Calculated properties

compound & symmetry & case & method & remark & result & measured \\
\hline
Li3AgCl4 & R3m & - & GW (G₀W₀@HSE06) & - & calculated band gap 5.5 eV & - \\
Sr$_{2}$AuSb & Fm-3m, #225 & - & PBEsol+D3 & - & calculated smallest direct gap 0.672 eV & - \\
ordered In$_{0.5}$Ga$_{0.5}$BN$_{2}$ & I-42m, #121 & - & WC & - & electron effective mass 0.28 electron masses & - \\
CaIrRuGe$_{2}$ & I-4m2, #119 & - & GGA-PBEsol & - & bulk modulus 126 GPa & - \\
NbVRu$_{2}$ & P4/mmm, #123 & - & DFT-LDA & - & calculated band gap 0.0 eV & - \\
CuHg2GaTe3S & Cm & - & GGA-PBEsol & without LO-TO splitting & highest zone-center phonon 287 cm⁻¹ & - \\
SrSc2S4 & I422 & - & r²SCAN & - & volume 26 Å³ per atom & SrSc2S4 (Pnma): volume = 21.44 Å³/atom (diffraction) \\
GaAl$_{2}$N$_{3}$ & P4/nmm, #129 & P = 10 GPa & r²SCAN & - & lattice constant a 2.865 Å; lattice constant c 12.18 Å; density 5.501 g/cm³; mean distance to the nearest neighbour 1.992 Å; shortest distance from N to its first shell of neighbours 1.972 Å; longest distance from N to its first shell of neighbours 2.141 Å & - \\
BaSrNb2O6 & Fm-3m & at 7.5 GPa & TM & - & volume 13 Å³ per atom & - \\
TiNbWN3 & Cm & - & PET-OMAD-S (machine-learned potential) & - & lowest optical phonon at the zone centre (negative if imaginary) 203.6 cm⁻¹ & - \\
LaHBr$_{2}$ & R3m, #160 & in the LaHCl$_{2}$ lattice & M08-SO & - & calculated smallest direct gap 6.747 eV & - \\
MgHg2S3 & Immm & - & PET-OMAD-S (machine-learned potential) & - & volume 19 Å³ per atom & - \\
Ga2Se3 & I41md & - & SevenNet-l3i5 (machine-learned potential) & - & formation energy -0.6 eV per atom & Ga2Se3 (cubic, F-43m): formation enthalpy = -408.8 kJ/mol (298 K) \\
CdGe$_{2}$I$_{6}$ & C2/m, #12 & - & vdW-DF-C09 & - & volume 34 Å³ per atom & - \\
SrPt2Cu3 & P6/mmm & - & SevenNet-l3i5 (machine-learned potential) & - & bulk modulus 111 GPa & - \\
tetragonal SrWO$_{4}$ & - & +0.75% axial strain in the [110] direction & SOGGA & - & mean electronic relative permittivity 3.568; long-wavelength refractive index (mean over directions) 1.889 & unstrained SrWO4 (I41/a): refractive index = 1.8719 (at 589 nm, along c) \\
TaRe$_{2}$MoP$_{4}$ & P3m1, #156 & - & mBEEF & - & density of states within about 0.2 eV of the Fermi level 0.520 states/eV per atom & - \\
Sr$_{2}$AlTaO$_{6}$ & P4/mmm, #123 & - & SevenNet-0 (machine-learned potential) & - & formation energy -3.1 eV per atom & - \\
ordered Hf$_{0.5}$Ti$_{0.5}$SeTe & P3m1, #156 & biaxial ε$_{∥}$ = -1%, (0001) plane & r²SCAN+rVV10 & without LO-TO splitting & highest zone-center phonon 291 cm⁻¹ & - \\
In$_{2}$LuAlSe$_{6}$ & R3, #146 & - & GGA-PBEsol & - & electron effective mass 0.11 electron masses & - \\
rock-salt SrO & - & biaxial ε$_{∥}$ = +1.6%, (001) plane & r²SCAN & - & static dielectric constant 19 & unstrained SrO (Fm-3m): static permittivity = 13.3 (273 K, at 2 MHz) \\
RbBiSTe & R3m, #160 & - & r²SCAN & - & density 5.589 g/cm³; mean distance to the nearest neighbour 3.068 Å; lattice constant a 4.371 Å; lattice constant c 24.46 Å; mean distance from the Rb site to its 3 nearest neighbours 3.312 Å & - \\
ordered Sc$_{0.25}$In$_{0.25}$Al$_{0.5}$N & R-3m, #166 & P = 2.5 GPa & GGA-PBEsol & - & volume 10 Å³ per atom & - \\
Li2TlAsI6 & R-3 & - & optB88-vdW & - & electron effective mass 0.56 electron masses & - \\